Computed values

In3Ga2AlP6 in Cm, biaxial ε_∥ = +1.5%, (001) plane by DFT-LDA → calculated minimum direct band gap 0.900 eV
HfTiO4 in Pc, -0.75% uniaxial strain along [001] by GGA-PBEsol → calculated minimum direct band gap 3.398 eV
monoclinic Y2O3 by HSE06@PBE → calculated minimum direct band gap 5.964 eV; vs observed: Y2O3 (Ia-3): band gap = 5.6 eV (approximate)
cubic perovskite BaZrO3, ε_[111] = -2%, uniaxial by HSE06@PBE → calculated minimum direct band gap 5.101 eV; vs observed: unstrained BaZrO3 (cubic perovskite, Pm-3m): smallest direct gap = 4.86 eV (UV-visible transmittance)
LiNa2CuSe2 in P-6m2 by HSEsol → calculated minimum direct band gap 1.466 eV
Ge2As2Te5 in P-3m1, biaxial ε_∥ = -2%, (0001) plane by HSE06@PBE → calculated minimum direct band gap 0.613 eV
scheelite SrWO4 in I41/a by GW (G₀W₀@PBE) → calculated minimum direct band gap 6.492 eV
InI in Pm-3m by PBE+SOC → calculated minimum direct band gap 1.127 eV
HgMg3S3Te in Cm by vdW-DF-cx → calculated minimum direct band gap 1.042 eV
RbKH4N2 in Pm by HSE → calculated minimum direct band gap 3.737 eV
epsilon-FeSi, ε_[001] = +0.8%, uniaxial by HSE (remark: doubtful: the step to a band edge, which was taken from another method's bands, may not hold here) → calculated minimum direct band gap 1.435 eV; vs observed: unstrained FeSi (P213): smallest direct gap = 0.08 eV (single crystal, 4.2 K, infrared reflectivity and THz spectroscopy)
LuScTa2O8 in P2 by r²SCAN0 → calculated minimum direct band gap 6.934 eV
MgGeN2 in R3m, at 10 GPa by GW (G₀W₀@PBE) → calculated minimum direct band gap 1.735 eV; vs observed: MgGeN2 (Pna21): band gap = 4.28 eV (film, optical transmittance)
layered perovskite Sr2TiO4, at 4 GPa by GGA-PBE → calculated minimum direct band gap 2.162 eV
ZrPtGe in F-43m by GGA-PBE → calculated minimum direct band gap 1.741 eV
LaLuAl2O6 in Imm2, -0.5% biaxial strain in the (100) plane by GGA-PBE → calculated minimum direct band gap 4.475 eV
zinc-blende HfC by DFT-LDA → calculated minimum direct band gap 0.212 eV
Hf2GeSiO8 in Pm by HSE06@PBE → calculated minimum direct band gap 4.469 eV
NaZnHCl2 in Pmmm by DFT-LDA → calculated minimum direct band gap 3.296 eV
Sn2ZnS2Se in P3m1 by PW91 → calculated minimum direct band gap 1.704 eV
TaNbN2 in Imm2 by LDA (VWN) → calculated minimum direct band gap 0.627 eV
BPO4 in I222, ε_[100] = -1.5%, uniaxial by DFT-LDA → calculated minimum direct band gap 6.289 eV
SrScCuS3 in Cmcm, on the lattice of SrLuCuS3 by DFT-LDA → calculated minimum direct band gap 1.065 eV
orthorhombic BaTiO3, ε_[100] = +4.5%, uniaxial by GGA-PBE → calculated minimum direct band gap 2.453 eV; vs observed: unstrained BaTiO3 (tetragonal, P4mm): smallest direct gap = 3.13 eV (single crystal, 298 K, from k^2 extrapolation, optical absorption edge)
AlB3N4 in Imm2 by PBEsol+D3(BJ) → calculated minimum direct band gap 2.668 eV
ScGaAlN3 in I4mm, biaxial ε_∥ = -1%, (001) plane by HSE → calculated minimum direct band gap 1.957 eV
Sc2InGaAl2N6 in C2 by GGA-PBEsol → calculated minimum direct band gap 1.982 eV
wurtzite CdS in P63mc, +2.4% biaxial strain in the (0001) plane by PBE0@PBE → calculated minimum direct band gap 2.737 eV; vs observed: unstrained CdS (greenockite, P63mc): band gap = 2.4 eV
calcite-type MgCO3 by DFT-LDA → calculated minimum direct band gap 5.695 eV
Bi4SSe3I4 in Pm by PBE0 → calculated minimum direct band gap 2.858 eV
PbCdS2 in P3m1, at 1.5 GPa by WC → calculated minimum direct band gap 1.773 eV
beta-CuCl by GGA-PBE → calculated minimum direct band gap 0.411 eV; vs observed: CuCl (F-43m): band gap = 3.4 eV (direct)